Calculated properties

TiBaF6, thin film exposing the (11-20) face, thickness ≈ 7 Å, H substituted for the outermost F by DFT (r2SCAN) => calculated E_g (direct) 3.024 eV
WTiB2 [Amm2], neutral Ti vacancy, 28-atom cell, μ_i = μ_i(pure element) by mBEEF (remark: doubtful: it includes the strain energy of another functional's geometry) => E_form 5.23 eV
MoRh3Zn2 [P4/mmm] by DFT (r2SCAN) => average DOS within approximately ±0.2 eV of the Fermi level 0.588 states/eV per atom
GeP, two-dimensional crystal by DFT (PBEsol) => E_vac − E_CBM 4.55 eV
Tl2SrO2 [R-3m], two-dimensional crystal, 1L nanosheet by rVV10 => energy of cleavage 0.44 J/m2
ordered Ta0.375Nb0.625 [P4/mmm], neutral Ta vacancy (site 2 of 2), 32-atom supercell by r2SCAN+SOC => average DOS within approximately ±0.4 eV of the Fermi level 1.317 states/eV per atom
CV2 [P-3m1], Zr substitutional on vanadium, substituted fraction x = 1/18 by MACE-MPA-0 (machine-learned potential) => ΔE_sub 0.59 eV
Al4Ag3AuSr2 [C222], Si substitutional on Al (site 2 of 3), substituted fraction x = 1/12 by r2SCAN+SOC => average DOS within approximately ±0.4 eV of the Fermi level 0.425 states/eV per atom
GaSr2SbP [P21/m] by r2SCAN-L (remark: doubtful: it includes the strain energy of another functional's geometry) => E_f -0.92 eV atom⁻¹
IrAl6Si2 [P-62m], (10-10) surface, 11.5 Å film by DFT-LDA => work function φ 3.89 eV
MgCo2As2 [Fmmm] by PBEsol+SOC => average DOS within approximately ±0.4 eV of the Fermi level 0.595 states/eV per atom, largest on-site spin moment 0.484 μ_B, highest atom-resolved orbital moment m_L in absolute value 0.033 μ_B
(11-20) Zn2YBaGe2 surface [P-3m1], 6.4 Å slab by rev-vdW-DF2 => average DOS within approximately ±0.2 eV of the Fermi level 0.516 states/eV per atom
Rh7Ni2 [P-31m], (10-10) surface, 7.9 Å film by DFT (PBEsol) => total magnetic moment per atom 0.15 Bohr magnetons per atom
WSeS [P-6m2], neutral S vacancy, 24-atom supercell by hybrid DFT (HSE06) => calculated max. energy gap near E_F 0.651 eV, calculated energy of the lowest unoccupied state relative to the highest occupied state 0.651 eV; vs measured: WSeS (P3m1): optical gap = 1.89 eV (film, 1 layer, 4 K, reflectance contrast and photoluminescence)
SnInAg2Au [Fmm2] by DFT (r2SCAN) => average DOS within approximately ±0.4 eV of the Fermi level 0.352 states/eV per atom
tetragonal zircon BiVO4 [I41/amd], Si substituting for Bi, 1 in 6 by SCAN (remark: doubtful: it includes the strain energy of another functional's geometry) => ΔE_sub -1.00 eV